Calculated properties

rhenium ditelluride in P-6m2, #187 | TPSS (remark: doubtful: it includes the strain energy of another functional's geometry) | heat of formation 0.23 eV/atom
Zr3SeS2 in R32, #155 | PBEsol | S-wave velocity of the polycrystalline material 3.724 km/s | θD^el 469.4 K
bromellite (beryllium monoxide), +2.25% [1-100]/[11-20] shear strain | PBEsol+D3(BJ) (remark: without LO-TO splitting) | top zone-centre optical mode 884 cm^-1 [measured: unstrained BeO (bromellite, P63mc): highest zone-centre phonon = 1097 cm⁻¹ (Raman)]
r-boron nitride, at 1.5 GPa | DD-r2SCANH | calculated Eg 6.26 eV [measured: BN (3-layer polytype, R3m) at ambient pressure: optical gap = 5.95 eV (8 K, micro-photoluminescence)]
ZrTiNi2Ge4 (zirconium titanium nickel germanide) in P4mm, #99 | HSE06 | volume 15.2 Å^3/atom
LaYCuGe (lanthanum yttrium copper germanide) in Amm2, #38 | PBEsol | calculated Eg 0.00 eV
intermetallic AuCuIn4 in P4/mmm, #123, under biaxial strain of +1% in the (110) plane | HSE06 | minimum optical phonon frequency ω_min at the Γ point (imaginary modes negative) 63.36 cm^-1
intermetallic ZrTi3Ag4 in P4mm, #99 | r²SCAN | electronic density of states near the Fermi level (within about 0.2 eV) 0.578 states/eV per atom
Be2Zn2TeSe3 in C2 | PET-MAD-S 1.6 (machine-learned potential) | volume 21.1 Å^3/atom
SnCd2SeS3 in Cm, #8 | PBEsol | average electronic part of the relative permittivity 6.447 | long-wavelength index of refraction (isotropic average) 2.539
CsKH2 in R3m | SevenNet-0 (machine-learned potential) | C44 4.90 GPa | Voigt-Reuss-Hill Poisson ratio ν_VRH 0.280 | vL (polycrystal) 2.929 km/s | S-wave velocity of the polycrystalline material 1.619 km/s | θD^el 176.3 K
GaScAg2SSe3 in P1, #1 | SG4 | heat of formation -0.65 eV/atom